Calculated properties

| Compound | Symmetry | Case | Theory | Remark | Result | measured |
|---|---|---|---|---|---|---|
| IrCu | P-6m2 | - | DFT (PBE) | - | lowest Γ-point phonon frequency excluding acoustic modes (imaginary reported as negative) 91.06 cm^-1 | - |
| rutile germania | - | - | DFT (PBE) | - | cell volume per atom 10 Å³/atom | volume 9.20 Å³/atom (diffraction) |
| Ag (silver) | - | -1.5% biaxial strain in the (001) plane | CHGNet 0.3.0 (machine-learned potential) | - | ΔE vs. the undeformed cell 1.165 meV per atom; direction-averaged in-plane stress σ_ip (positive for tension) -0.793 GPa | - |
| LaCo2B2 | I4/mmm | +1% uniaxial strain along [001] | DFT (PBEsol) | without LO-TO splitting | ω_max(Γ) 613 cm^-1 | - |
| TiCuCoAl | P4mm, No. 99 | - | DFT (PBE) | - | D(E) averaged from about 0.2 eV below to about 0.2 eV above E_F 0.753 states/eV per atom; average Fermi velocity 2.842 10⁵ m/s | - |
| B2NP | P-4m2, No. 115 | +1% uniaxial strain along [001], other dimensions held | GFN1-xTB (tight binding) | - | theoretical bandgap 2.7 eV | - |
| InGaNAs | Pmm2, No. 25 | - | DFT (PBEsol) | - | a-axis lattice constant 3.537 Å; cell length b 3.851 Å; unit-cell edge length c 5.453 Å; mass per unit volume 6.114 g/cm³; mean NN distance 2.174 Å | - |
| Ni3Si | Pm-3m | - | DFT-LDA | doubtful: the average over energy may be far from the value at the Fermi level itself, and can even change the other way | D(E) averaged from about 0.2 eV below to about 0.2 eV above E_F 0.521 states/eV per atom; average Fermi velocity 1.547 10⁵ m/s | - |
| Ge (germanium) | - | -1.5% biaxial strain in the (001) plane | PBEsol on HSE06 bands + spin-orbit coupling | - | directionally averaged electron mobility at 300 K 3180 cm²/(V s); average electron mobility μ_e parallel to the strain plane at 300 K 3141 cm²/(V s); out-of-plane electron mobility at 300 K under in-plane strain 3259 cm²/(V s); hole mobility at 300 K averaged over x, y and z 11480 cm²/(V s); hole mobility at 300 K averaged over directions in the strained plane 14360 cm²/(V s) | unstrained Ge (Fd-3m): electron mobility 3900 cm²/(V s) (295 K); unstrained Ge (diamond, Fd-3m): hole mobility 1820 cm²/(V s) (298 K) |
| RuCuAl | I4mm, No. 107 | on the lattice of NiCuAl | PET-OMat-S (machine-learned potential) | - | lowest Γ-point phonon frequency excluding acoustic modes (imaginary reported as negative) 219.1 cm^-1 | - |
| Ge3Si | P3m1, No. 156 | -1.5% biaxial strain in the (0001) plane | DFT (r2SCAN) | - | strain perpendicular to the (0001) plane 0.387 % | - |
| CsRb3Pd2C4 | Cm | - | DFT (PBEsol) | - | cell volume per atom 26 Å³/atom | - |